| crystal | symmetry | case | theory | remark | result | expt. |
|---|---|---|---|---|---|---|
| Au-Zn-Sn compound Au8Zn2Sn | No. 12 | (110) surface plane, 7.7-Å-thick slab | HSE06 | - | density of states N(E) averaged over approximately EF ± 0.2 eV 0.254 states/eV per atom | - |
| Ru-Al compound RuAl8 | No. 139 | - | r2SCAN+SOC | - | density of states N(E) averaged over approximately EF ± 0.2 eV 0.406 states/eV per atom | - |
| Ta-Cu compound TaCu | No. 129 | (001) surface plane, 15.1-Å-thick slab | HSE03 | - | density of states N(E) averaged over approximately EF ± 0.2 eV 0.947 states/eV per atom | - |
| Ti6CN2O3 | C2/m | (100) surface, 12.8 Å film | r2SCAN | - | density of states N(E) averaged over approximately EF ± 0.2 eV 0.460 states/eV per atom | - |
| palladium nickel germanide PdNi2Ge2 | No. 6 | - | HSE06 | - | density of states N(E) averaged over approximately EF ± 0.2 eV 0.312 states/eV per atom | - |
| Cr2AgS4 | C2/m | - | r2SCAN | - | density of states N(E) averaged over approximately EF ± 0.2 eV 0.408 states/eV per atom; spin polarisation in the vicinity of the Fermi level 65.22 %; maximum atom-resolved spin moment 2.766 μ_B | - |
| Au-Al compound Au5Al | No. 189 | (10-10) surface plane, 4.3-Å-thick slab | r2SCAN | doubtful | density of states N(E) averaged over approximately EF ± 0.2 eV 0.295 states/eV per atom | - |
| U-Pt-Al compound UPtAl | No. 189 | - | r2SCAN | - | density of states N(E) averaged over approximately EF ± 0.2 eV 1.017 states/eV per atom; spin polarisation in the vicinity of the Fermi level 50.66 %; maximum atom-resolved spin moment 2.242 μ_B | ordered moment = 1.16 μB (for U, 2 K, polarized neutron diffraction) |
| Ti-V-Ir compound TiV2Ir | No. 40 | (110) surface plane, 7.8-Å-thick slab | r2SCAN+SOC | - | density of states N(E) averaged over approximately EF ± 0.2 eV 1.153 states/eV per atom | - |
| europium | No. 194 | (10-11) surface plane, 11.6-Å-thick slab | PBEsol | doubtful | density of states N(E) averaged over approximately EF ± 0.2 eV 1.953 states/eV per atom | - |
| Ag-Cu compound Ag2Cu7 | No. 139 | - | PBEsol | - | density of states N(E) averaged over approximately EF ± 0.2 eV 0.301 states/eV per atom | - |
| FePd5Cu6 | Immm | (001) surface, 5.7 Å film | WC | - | density of states N(E) averaged over approximately EF ± 0.2 eV 0.631 states/eV per atom; spin polarisation in the vicinity of the Fermi level -41.08 %; maximum atom-resolved spin moment 3.219 μ_B | - |
| hafnium niobium carbide Hf4NbC5 | No. 87 | (100) surface plane, 7.2-Å-thick slab | r2SCAN+SOC | - | density of states N(E) averaged over approximately EF ± 0.2 eV 0.279 states/eV per atom | - |
| hafnium digermanide | No. 63 | (110) surface plane, 14.7-Å-thick slab | r2SCAN+D3(BJ) | - | density of states N(E) averaged over approximately EF ± 0.2 eV 0.256 states/eV per atom | - |
| ScCoBN | No. 129 | (100) surface plane, 4.9-Å-thick slab | vdW-DF3-opt2 | - | density of states N(E) averaged over approximately EF ± 0.2 eV 0.712 states/eV per atom | - |
| Pt-Sn compound Pt2Sn3 | No. 167 | (11-20) surface plane, 10.2-Å-thick slab | HSE06 | - | density of states N(E) averaged over approximately EF ± 0.2 eV 0.375 states/eV per atom | - |
| Hf-Mn-Ir-Rh compound HfMnIrRh | No. 216 | (110) surface plane, 8.9-Å-thick slab | PBEsol | - | density of states N(E) averaged over approximately EF ± 0.2 eV 0.611 states/eV per atom; spin polarisation in the vicinity of the Fermi level 7.08 %; maximum atom-resolved spin moment 3.898 μ_B | - |
| Sr-Cu compound Sr2Cu | No. 62 | (010) surface plane, 6.4-Å-thick slab | HSE06 | doubtful | density of states N(E) averaged over approximately EF ± 0.2 eV 0.577 states/eV per atom | - |
| Ti-Pd-Al compound TiPdAl | No. 194 | - | HSE06 | - | density of states N(E) averaged over approximately EF ± 0.2 eV 0.544 states/eV per atom | - |
| Ca-Zn-Sn compound CaZn2Sn2 | No. 139 | (100) surface plane, 9.0-Å-thick slab | PBEsol | - | density of states N(E) averaged over approximately EF ± 0.2 eV 0.401 states/eV per atom | - |
| niobium copper telluride NbCuTe2 | No. 11 | (001) surface plane, 20.6-Å-thick slab | HSE06 | - | density of states N(E) averaged over approximately EF ± 0.2 eV 0.215 states/eV per atom | - |
| lutetium copper arsenide LuCuAs2 | No. 129 | - | rev-vdW-DF2 | - | density of states N(E) averaged over approximately EF ± 0.2 eV 0.210 states/eV per atom | - |
| Fe-Co-Pd compound Fe2Co2Pd | - | film, in (101) orientation,, thickness ≈ 11 Å, indices referred to the ordered cell | LDA | - | density of states N(E) averaged over approximately EF ± 0.2 eV 0.919 states/eV per atom; spin polarisation in the vicinity of the Fermi level -48.10 %; maximum atom-resolved spin moment 3.051 μ_B | - |
| manganese aluminum boride Mn3Al2B2 | No. 65 | (100) surface plane, 7.1-Å-thick slab | r2SCAN | - | density of states N(E) averaged over approximately EF ± 0.2 eV 0.408 states/eV per atom; spin polarisation in the vicinity of the Fermi level -5.12 %; maximum atom-resolved spin moment 3.997 μ_B | - |
| Sr-Ca-Al compound SrCa2Al | No. 123 | (110) surface plane, 5.3-Å-thick slab | LDA | - | density of states N(E) averaged over approximately EF ± 0.2 eV 1.010 states/eV per atom | - |
| Ag3Zn3Ga2 | C2/m | (010) surface, 8.5 Å film | HISS | doubtful | density of states N(E) averaged over approximately EF ± 0.2 eV 0.205 states/eV per atom | - |
| vanadium nickel germanide VNi6Ge6 | No. 191 | (10-11) surface plane, 3.8-Å-thick slab | r2SCAN | - | density of states N(E) averaged over approximately EF ± 0.2 eV 0.653 states/eV per atom; spin polarisation in the vicinity of the Fermi level 10.38 %; maximum atom-resolved spin moment 2.547 μ_B | - |
| Ti4SnN2O | No. 187 | (11-20) surface plane, 6.1-Å-thick slab | PBEsol | - | density of states N(E) averaged over approximately EF ± 0.2 eV 0.730 states/eV per atom | - |
| Sr-Pd-Bi compound SrPd4Bi2 | No. 136 | (001) surface plane, 10.9-Å-thick slab | optB88-vdW | - | density of states N(E) averaged over approximately EF ± 0.2 eV 0.667 states/eV per atom | - |
| Ca4Sb2N | No. 139 | (100) surface plane, 9.5-Å-thick slab | HSE06 | - | density of states N(E) averaged over approximately EF ± 0.2 eV 0.720 states/eV per atom | - |
| Ta-Ga compound Ta5Ga3 | - | film, in (100) orientation,, thickness t ≈ 10 Å | LDA | - | density of states N(E) averaged over approximately EF ± 0.2 eV 0.833 states/eV per atom | - |
| Co-Pd compound CoPd3 | No. 139 | - | HSE06 | - | density of states N(E) averaged over approximately EF ± 0.2 eV 0.443 states/eV per atom; spin polarisation in the vicinity of the Fermi level -45.74 %; maximum atom-resolved spin moment 2.623 μ_B | CoPd3 (alloy, Fm-3m): ordered moment = 2 μB (for Co, neutron diffuse scattering) |